Calculated properties

C₂H₆K₃O₈P [P1̄] by r²SCAN+rVV10 → electron density-of-states effective mass 0.84 m_e, effective conduction band density of states (300 K) 1.9e+19 cm⁻³, gap to the next-higher conduction band 0.35 eV, m_h* (DOS) 21 m_e, effective density of states for holes at T = 300 K 2.4e+21 cm⁻³, VB1–VB2 splitting 0.02 eV
RbLiCdS₂ [C2/m] by r²SCAN+rVV10 → effective electron mass in the b direction 0.23 m_e, electron effective mass along [101] 0.34 m_e, m_e* (20° from [101̄]) 0.39 m_e
CaNb₂O₆ [C2/m] by r²SCAN shifted to the HSE06 gap → refractive index for 589 nm light polarised parallel to the c-axis 1.98, refractive index n_b at 589 nm 2.00, refractive index along a* (λ = 589 nm) 2.15; vs observed: CaNb2O6 (Pbcn): refractive index = 2.19 (along c, immersion in S-Se melts); CaNb2O6 (fersmite, Pbcn): refractive index = 2.08 (at 589 nm, middle principal value, natural mineral, about 6 wt% rare-earth oxides and 2 wt% TiO2)
CsNpTaO₆ [Imma], 237Np Mössbauer parameters by r2SCAN → chemical isomer shift of neptunium with respect to NpAl₂ -63 mm/s
Na2LiAlSb2 [Ibam] by r²SCAN+rVV10 → a-axis electron effective mass 0.46 m_e, effective electron mass in the b direction 0.52 m_e, electron effective mass m_e* along the c direction 0.87 m_e
PbBi₂Se₄ [R3̄m] by r²SCAN+rVV10 → Pb 6s PDOS per atom integrated over occupied states 1.9, lead 6s band centre (filled states only, valence band top at zero) -7.38 eV, Pb 6p PDOS per atom integrated over occupied states 1.6, Bi 6s PDOS per atom integrated over occupied states 2.0, bismuth 6s band centre (filled states only, valence band top at zero) -10.46 eV, Bi 6p PDOS per atom integrated over occupied states 2.3
CsTlRuBr₆ [P312] by r²SCAN+rVV10 → atomic volume 37 Å³/atom
Cl [Cmce] by r²SCAN+rVV10 → electron density-of-states effective mass 4.1 m_e, effective conduction band density of states (300 K) 2.1e+20 cm⁻³, gap to the next-higher conduction band 0.56 eV, valence-band hole effective mass 3.4 m_e, m_h* (DOS) 5.0 m_e, effective density of states for holes at T = 300 K 2.8e+20 cm⁻³